Simulation summary

| Compound | Symmetry | Case | lab value | Functional | Remark | Result |
|---|---|---|---|---|---|---|
| Si2C3 | I-4m2 | - | - | DFT-r2SCAN | - | lattice parameter along the a axis 2.972 Å; length of lattice vector c 21.31 Å |
| reidite (zirconium silicate) | - | (101) surface plane, film thickness 12.9 Å | - | HSE06@PBE | - | ionisation energy 7.17 eV |
| Ta3Al3C5 | Cm | - | - | DFT-PBEsol | - | crystallographic density Dx 9.207 g/cm3; average nearest-neighbor distance 2.086 Å; lattice parameter along the a axis 5.340 Å; length of lattice vector b 9.233 Å; length of lattice vector c 5.292 Å; β (conventional cell) 109.0 ° |
| PbGe2SeTe2 | P3m1 | Ge_Pb×, 24-atom supercell, referenced to the pure elements | - | rev-vdW-DF2 | - | formation energy 0.51 eV |
| Cd4Se3S | Pm-3m | V_Se×, 32-atom supercell, referenced to the pure elements | - | DFT-PBE | - | formation energy 1.42 eV |
| AlIn2GaAs2P2 | Cmm2 | - | - | DFT-PBEsol | - | V/N 24.0 A^3/atom |
| beta-tin nitride(0001) slab | - | film thickness 3.4 Å | bulk Sn3N4 (Fd-3m): band gap 1.6 eV (powder, soft X-ray absorption and emission spectroscopy) | HSEsol | - | calculated band gap Eg 2.26 eV |
| AgAl5(100) slab | C2/m | film thickness 21.0 Å | - | DFT-r2SCAN | - | γ_surf 0.93 J/m² |
| corundum-type In2O3 | R-3c | - | formation enthalpy -925.92 kJ/mol (α, 298 K) | DFT-PBE | - | formation energy per atom -1.55 eV/atom |
| zirconium titanate(001) slab | P2/c | film thickness 10.2 Å | - | SevenNet-0 (machine-learned potential) | - | γ_surf 0.93 J/m² |
| BaSrHfTiO6 | F-43m | - | - | DFT-PBEsol | doubtful | reciprocal of the direction-averaged inverse hole effective mass 1.188 m_0 |
| BiSbSTe2 | C2/m | 2D sheet, 1 ML | - | PBE+D3(BJ) | - | calculated band gap Eg 0.81 eV |
| δ′-niobium nitride(10-10) slab | P6_3/mmc | film thickness 10.1 Å | - | DFT-PBEsol | - | γ_surf 2.27 J/m² |
| MnBi2Se2Te2 | R3m | sheet, 1 layer | - | PBE+D3(BJ) | - | formation energy per atom -0.25 eV/atom |
| Ta2PdS6 | C2/m | Pd_S× (site 3 of 3), 27-atom supercell, referenced to the pure elements | - | rev-vdW-DF2 | - | formation energy 1.85 eV |
| YScGaN3 | P3m1 | C_N (next to 3 Ga and 3 Sc), 1/12 substitution | - | DFT-HSE06 | - | calculated energy gap between occupied and unoccupied states 0.534 eV; largest atomic spin magnetic moment 0.312 μ_B |